First-principles data

anatase (TiO2) (under biaxial strain of +1.5% in the (100) plane) was studied in HSE06, where its calculated band gap E_g equals 3.68 eV. Experimentally, unstrained TiO2 (anatase, I41/amd) has a band gap of 3.2 eV (bulk value). CuBC (space group P-6m2, No. 187) was studied in LDA, where its calculated band gap E_g equals 0.00 eV. An atomically thin sheet of Mo2SeS3 was studied in GLLB-SC, where its calculated band gap E_g equals 2.37 eV. Within PBE, SiTa (space group I-4m2, No. 119) is found to have a calculated band gap E_g of 0.00 eV. An atomically thin sheet of HfSnS4 was studied in HSEsol, where its calculated band gap E_g equals 1.13 eV. Within PBEsol, GaAl6N7 (space group R3m, No. 160) (P = 20 GPa) is found to have a calculated band gap E_g of 2.65 eV. Within PW91, spinel ZnSc2O4 is found to have a calculated band gap E_g of 2.99 eV. SnO (space group R-3m, No. 166) (with the lattice vectors of NiO) was studied in PBEsol, where its calculated band gap E_g equals 0.00 eV. In experiments on unstrained SnO (P4/nmm), the band gap is 0.7 eV (indirect, approximate). Within PBEsol, BiAs (space group P63/mmc, No. 194) is found to have a calculated band gap E_g of 0.00 eV. Within PBE, ScInGa2O6 (space group Cm, No. 8) (under biaxial strain of +3% in the (001) plane, other dimensions fixed) is found to have a calculated band gap E_g of 1.85 eV. Rb2TlSbCl6 (space group Fm-3m) was studied in HSE06@PBE, where its calculated band gap E_g equals 1.77 eV. MgSiN2 (space group P3m1, No. 156) was studied in GW (G0W0 from PBE), where its calculated band gap E_g equals 3.17 eV. In the lab, MgSiN2 (wurtzite-type superstructure, orthorhombic, Pna21) shows a band gap of 5.6 eV (powder, X-ray absorption and emission spectroscopy). GeSiN2 (space group Ima2, No. 46) (P = 2.5 GPa) was studied in TPSS, where its calculated band gap E_g equals 1.68 eV. Mg4OSe3 (space group R3m, No. 160) was studied in HSE06, where its calculated band gap E_g equals 2.33 eV. CsCl-type PdIn (P = 6 GPa) was studied in PBEsol, where its calculated band gap E_g equals 0.00 eV. Experiment gives PdIn (B2, Pm-3m) at ambient pressure a band gap of 0 eV (a metal, no gap). Si3Ge3N8 (space group Pm, No. 6) ([100]–[010] shear strain: +3%) was studied in revPBE, where its calculated band gap E_g equals 3.15 eV.